compound	symmetry	system	theory	result	measured
hexagonal ZnTe	P6₄22	-2.4% axial strain in the [11̄00] direction	DFT-r2SCAN	calculated smallest direct gap 1.166 eV	unstrained ZnTe (F-43m): band gap 2.26 eV (298 K)
Co3Si	Pm-3m	-	LDA (VWN)	net magnetic moment 0.35 μB/atom	-
tetragonal AgAuSc	I4mm	-2% axial strain in the [110] direction	DFT-r2SCAN	calculated band gap 0.00 eV	-
tetragonal InNa₂PS₄	I4̄2m	-	r2SCAN+SOC	volume 24.7 Å³/atom	-
rhombohedral AlHf₂C	R3̄m	-	DFT-HSE06	density of states within about 0.2 eV of the Fermi level 0.203 states/eV per atom; mean Fermi velocity 7.544 10⁵ m/s	-
In4Ga3P7	R3m	on the lattice of In4Ga3As7	HISS	calculated smallest direct gap 1.213 eV	-
Ti2MoNi	Fm-3m	on the lattice of Ti2MoAl	SCAN	net magnetic moment 0.06 μB/atom	-
tetragonal Mg₃BN₃	P4/mmm	-2% (001) biaxial strain	PET-MAD-S 1.6 (machine-learned potential)	volume 10.3 Å³/atom	unstrained Mg3BN3 (P63/mmc): volume 12.46 Å³/atom (diffraction)
trigonal Zn₂CdO₃	P3m1	-	DFT-r2SCAN	lattice constant a 3.324 Å; lattice constant c 16.52 Å; density 6.120 g/cm³; mean distance to the nearest neighbour 1.993 Å	-
tetragonal Cu₈PtNi	P4/m	+1.6% biaxial (001) strain at constant perpendicular cell length	EAM (force field)	lowest optical phonon at the zone centre (negative if imaginary) 100.8 cm⁻¹	-
orthorhombic Zn₂SiO₄	Cmmm	-	MACE-MPA-0 (machine-learned potential)	bulk modulus 164 GPa	-
SrIn2O4	P21	-	DFT-HSE06	formation energy -1.87 eV/atom	-
tetragonal AlP	P4₂/mnm	-	PET-OMAD-S (machine-learned potential)	formation energy -0.50 eV/atom	AlP (zinc blende, F-43m): formation enthalpy -167 kJ/mol (298 K)
tetragonal NbHfTi₂C₄	P4mm	-	DFT-PBEsol	phonon-limited resistivity at 300 K 19.6 μΩ cm	-
Pd4AuIn	C2/m	-	DFT-PBEsol	lowest optical phonon at the zone centre (negative if imaginary) 98.99 cm⁻¹	-
cubic Ag	Fm3̄m	+1.6% [111] uniaxial strain, lateral dimensions fixed	DFT-r2SCAN	mean distance to the nearest neighbour 2.902 Å; shortest distance from Ag to its first shell of neighbours 2.902 Å; longest distance from Ag to its first shell of neighbours 2.933 Å	-